I2 Sr1(100) surface [Pnma], thickness t = 12.6 Å by PBE+D3 -> CBM depth below vacuum 2.4 eV
N4 Sn3 [P31c], oxygen incorporated on the nitrogen sublattice (O<sub>N</sub>) (site 4 of 4), substitution level 1/16 by r2SCAN -> substitutional energy -2.3 eV
Ge1 Si1 [P3m1] by PBE -> length of lattice vector a 3.973 Å, unit-cell parameter c 9.693 Å
HfSSe [P21/m], Te substituting for S, 1 in 8 by r²SCAN+D3(BJ) -> length of lattice vector a 6.189 Å, b 3.702 Å, unit-cell parameter c 6.408 Å, average distance from the impurity site to the 3 nearest atoms 2.860 Å, per-atom volume change ΔV/V<sub>0</sub> 2.809 %
N2 O1 Si2 [Cmc2<sub>1</sub>] by MACE-MPA-0 (machine-learned potential) -> atomic volume 12 A^3/atom; vs measured: volume 11.70 Å³/atom (diffraction)
Janus SnSSe, phosphorus incorporated on the selenium sublattice (P<sub>Se</sub>), +0.75% equibiaxial strain parallel to (0001), P doping level 11.1% by PBEsol (remark: doubtful) -> net spin magnetization integrated over the cell 0.468 Bohr magnetons, largest on-site spin moment 0.084 Bohr magnetons
Au1 C4 Ir1 Rb4 [P-3m1] by PBE -> calculated bandgap 0.6 eV
Br4 Mg1 Zn1 [C2/m] by PBE+D3(BJ) -> calculated bandgap 3.3 eV